| Crystal | Symmetry | Method | Bulk modulus B0 [GPa] | experimental value |
|---|---|---|---|---|
| thallium copper carbonate | P21/c | r²SCAN | 27 | - |
| BaInGa2Sn | Imm2 | r²SCAN | 45 | - |
| La3ZrIn12 | P4/mmm | r²SCAN | 59 | - |
| KC2O2N5 | P-1 | r²SCAN | 18 | - |
| MgPd2In | Fm-3m | r²SCAN | 123 | - |
| C10H2F4 | P21/c | r²SCAN+rVV10 | 14 | - |
| BiMnSe2 | R-3m | r²SCAN+rVV10 | 61 | - |
| CoIr6Pt | C2/m | r²SCAN | 337 | - |
| Sc3Ag4Ge2Si2 | Immm | r²SCAN | 107 | - |
| La3NiIr2Sn3 | P-62m | r²SCAN | 102 | - |
| δ-GaSe | P63mc | r²SCAN+rVV10 | 32 | GaSe (P-6m2): bulk modulus 35.5 GPa (synchrotron X-ray diffraction in a diamond anvil cell) |
| HfTiFe2 | P4/mmm | r²SCAN | 191 | - |